- ordered CrSn0.5Ge0.5 (P-3m1): r2SCAN atomic volume 20.8 Å³/atom
- lithium lanthanum arsenide (Li6LaAs3) (R3m): r2SCANh atomic volume 18.8 Å³/atom
- nickel manganese oxide (NiMn2O6) (P42/mnm): r2SCAN+U atomic volume 9.0 Å³/atom
- magnesium beryllium oxide (Mg2BeO3) (Pm): r2SCAN atomic volume 8.5 Å³/atom
- bismuth oxide (Bi2O3) (Fdd2): r2SCAN atomic volume 24.4 Å³/atom; vs measured: Bi2O3 (P-421c): volume 16.91 Å³/atom (diffraction)
- FeSi2O6 (C2/c): r2SCAN+U atomic volume 12.3 Å³/atom
- neodymium palladium hydride (NdPd3H4) (P-421m): HSE06+D3 atomic volume 10.3 Å³/atom
- barium strontium oxide (Ba3SrO3) (Pmmn): r2SCAN atomic volume 27.7 Å³/atom
- intermetallic LaCo2Al (Pmmn), spin-paired calculation: r2SCAN atomic volume 18.6 Å³/atom
- V2O5 (C2/m): r2SCAN+U+rVV10 atomic volume 12.5 Å³/atom; vs measured: V2O5 (Pmmn): volume 12.65 Å³/atom (diffraction)
- chromium titanium nitride (CrTi2N3) (Immm): PBEsol atomic volume 9.0 Å³/atom
- PtGaTaTe5 (P-3m1): r2SCAN+rVV10 atomic volume 27.6 Å³/atom
- W4MnSi2 (C2/m): r2SCAN atomic volume 14.3 Å³/atom
- Mg2Ga2PN5 (Pc): r2SCAN+rVV10 atomic volume 11.0 Å³/atom
- iridium vanadium oxide (IrV2O5) (Pm): r2SCAN+U atomic volume 10.4 Å³/atom
- ZrCoNi2P (I-4m2): r2SCAN+rVV10 atomic volume 12.4 Å³/atom
- TiBe12 (I4/mmm): r2SCAN atomic volume 8.6 Å³/atom
- NaAg5In2Ge2O10 (C2/m): r2SCAN atomic volume 13.2 Å³/atom
- SiS3 (P21/c): r2SCAN+rVV10 atomic volume 24.6 Å³/atom
- intermetallic Ti2NbAl2 (C2/m): r2SCAN atomic volume 16.5 Å³/atom
- gold aluminum phosphide (Au6AlP3) (P-1): r2SCAN+rVV10 atomic volume 18.0 Å³/atom
- magnesium hafnium arsenide (Mg2HfAs) (P3): r2SCAN+rVV10 atomic volume 21.4 Å³/atom
- intermetallic Ti3Sn8 (Pmmm): r2SCAN atomic volume 24.9 Å³/atom
- intermetallic PdHgSn (F-43m): r2SCAN atomic volume 22.2 Å³/atom